Simulation summary

Q: What does r2SCAN meta-GGA give for Na<sub>2</sub>HgO<sub>2</sub> (space group I4/mmm)?
A: The E<sub>f</sub> is -1.21 eV atom⁻¹.

Q: What does r2SCAN meta-GGA give for CuPdF<sub>6</sub> (space group P-1)?
A: The E<sub>f</sub> is -1.61 eV atom⁻¹.

Q: What does r2SCAN meta-GGA give for Sr<sub>4</sub>CaPtIn<sub>2</sub> (space group Fmmm)?
A: The E<sub>f</sub> is -0.57 eV atom⁻¹.

Q: What does r2SCAN+U+rVV10 give for WTcBr<sub>6</sub> (space group P-31m)?
A: The E<sub>f</sub> is -0.56 eV atom⁻¹.

Q: What does r2SCAN meta-GGA give for Be3AsP (space group I212121)?
A: The E<sub>f</sub> is -0.25 eV atom⁻¹.

Q: What does r2SCAN+U give for CaFeMo<sub>2</sub>O<sub>8</sub> (space group Immm)?
A: The E<sub>f</sub> is -2.02 eV atom⁻¹.

Task: estimate the HSE06 hybrid DFT result for Tl2HgZnF6 (space group R-3).
Answer: E<sub>f</sub> -1.92 eV atom⁻¹

Q: What does r2SCAN+rVV10 give for NiMnI (space group P-3m1)?
A: The E<sub>f</sub> is -0.25 eV atom⁻¹.

Task: estimate the DFT (PBEsol) result for PtGaAl (space group F-43m).
Answer: E<sub>f</sub> -0.73 eV atom⁻¹

Task: estimate the r2SCAN meta-GGA result for Mn<sub>3</sub>B<sub>10</sub> (space group C2/m) (without spin polarization).
Answer: E<sub>f</sub> -0.22 eV atom⁻¹

Task: estimate the r2SCAN meta-GGA result for V<sub>6</sub>AlGe (space group Pm-3).
Answer: E<sub>f</sub> -0.28 eV atom⁻¹

Q: What does r2SCAN+U give for Cs<sub>4</sub>Co<sub>3</sub>O<sub>8</sub> (space group P-4)?
A: The E<sub>f</sub> is -1.18 eV atom⁻¹.

Task: estimate the r2SCAN meta-GGA result for CaNi<sub>2</sub>Al<sub>3</sub> (space group P6/mmm).
Answer: E<sub>f</sub> -0.48 eV atom⁻¹

Task: estimate the DFT (PBE) result for matlockite-type yttrium oxychloride.
Answer: E<sub>f</sub> -3.09 eV atom⁻¹
Experiment gives it a formation enthalpy of -1005 kJ/mol (powder, 298 K, solution calorimetry in 4 N HCl).

Q: What does DFT (PBE) give for Sm<sub>2</sub>Zn<sub>7</sub> (space group Cmcm)?
A: The E<sub>f</sub> is -0.31 eV atom⁻¹.

Q: What does r2SCAN meta-GGA give for BaCoO<sub>2</sub> (space group C2/c)?
A: The E<sub>f</sub> is -1.94 eV atom⁻¹.